| Formula | Symmetry | System | Method | E_form [eV per atom] | expt. |
|---|---|---|---|---|---|
| BaN2 | C2/c | no spin | r²SCAN | -0.7 | BaN2 (C2/c): formation enthalpy -41 kcal/mol (298 K) |
| Li6Zr2O7 | C2/c | - | r²SCAN | -2.8 | - |
| NaScS2 | R-3m | - | r²SCAN | -2.0 | - |
| Li6Nb2O7 | P-1 | - | r²SCAN | -2.4 | - |
| B2 ScRu | Pm-3m | - | revTPSS | -0.5 | formation enthalpy -89 kJ/mol (powder, direct synthesis calorimetry) |
| Ni5Pd12Zn | Cmmm | - | r²SCAN | -0.1 | - |
| Li4Fe3GaO8 | R-3m | - | r2SCANh | -2.0 | - |
| Na2Cu(SO4)2·6H2O | P2_1/c | - | r2SCAN+U+rVV10 | -1.4 | - |
| AgAsO2 | P2_1 | - | r²SCAN | -0.9 | - |
| SiPN3 | P21 | - | r2SCAN+rVV10 | -0.9 | - |
| ZrCoGe | Pnma | - | r²SCAN | -0.7 | - |
| Fe6Zn | R-3m | - | r²SCAN | 0.0 | - |
| cubic perovskite cesium calcium hydride | - | - | r²SCAN | -0.5 | - |
| wurtzite cadmium selenide | - | - | HSE06+D3 | -0.7 | formation enthalpy -147.7 kJ/mol, or -0.7654 eV/atom (α, 298.15 K, second-law evaluation, Knudsen effusion vapour pressure) |
| Fe3Co4Ge2 | P-3m1 | - | r²SCAN | -0.2 | - |
| Ti5Ga3 | P6_3/mcm | - | r²SCAN | -0.5 | - |
| BaCaFe4O7 | Cc | - | r2SCAN+U | -2.1 | - |
| BaTi(PO4)2 | P-3m1 | - | r²SCAN | -3.0 | - |
| chalcopyrite MgSnAs2 | I-42d | - | r²SCAN | -0.4 | - |
| scandium oxyhydroxide | Pmn2_1 | - | r2SCAN+rVV10 | -2.9 | ScO(OH) (orthorhombic): formation enthalpy -1093.3 kJ/mol (298 K) |
| α-MnB2O4 | - | - | r2SCAN+U | -2.5 | - |
| silicon nitride imide | Cmc2_1 | - | r²SCAN | -1.1 | - |
| alpha-Si3N4 | P31c | - | r2SCAN+rVV10 | -1.3 | formation enthalpy -850.9 kJ/mol (α) |
| InSb2Se3 | P-3m1 | - | vdW-DF-cx | -0.3 | - |
| MgAs2 | Pna21 | - | r²SCAN | -0.4 | - |
| Y3N2 | R-3m | - | r²SCAN | -1.5 | - |
| NaRhCd3 | Cmmm | - | r²SCAN | 0.0 | - |
| Cd4MnS5 | R3m | - | r²SCAN | -0.9 | - |
| Ga8Bi7Sb | F-43m | - | r2SCAN+rVV10 | 0.0 | - |
| CdIn2SiAs4 | I-42m | - | r²SCAN | -0.3 | - |
| TlSe-type thallium indium disulfide | - | - | r2SCAN+rVV10 | -0.7 | - |
| RbSi2O4(OH) | C2/m | - | r²SCAN | -2.6 | - |